DFT results

PdAu [Pm-3m]
functional: MACE-MPA-0 (machine-learned potential)
cell volume per atom: 16.9 Å³ per atom

EuCo2NiSn2 [P-62m]
functional: PBE+U
cell volume per atom: 18.2 Å³ per atom

ordered W0.25Mo0.75SSe [Pm], +2% isotropic strain within the (001) plane
functional: rev-vdW-DF2
cell volume per atom: 19.8 Å³ per atom

HgPb2Sn [Cm]
functional: MACE-MPA-0 (machine-learned potential)
remark: doubtful
cell volume per atom: 29.3 Å³ per atom

rutile NiF2, +0.8% isotropic strain within the (001) plane
functional: DFT (PBEsol)
cell volume per atom: 11.0 Å³ per atom
measured: unstrained NiF2 (P42/mnm): volume = 11.12 Å³/atom (diffraction)

SnSSe [C2/m], ε_[010] = -2.25%, uniaxial
functional: PET-OMat-S+D3(BJ) (machine-learned potential)
cell volume per atom: 24.0 Å³ per atom

Mn3GaN [Pm-3m]
functional: DFT (PBE)
cell volume per atom: 10.7 Å³ per atom
measured: volume = 11.85 Å³/atom (diffraction)

RuCo3Ni [R3m]
functional: PET-OMat-S (machine-learned potential)
cell volume per atom: 11.6 Å³ per atom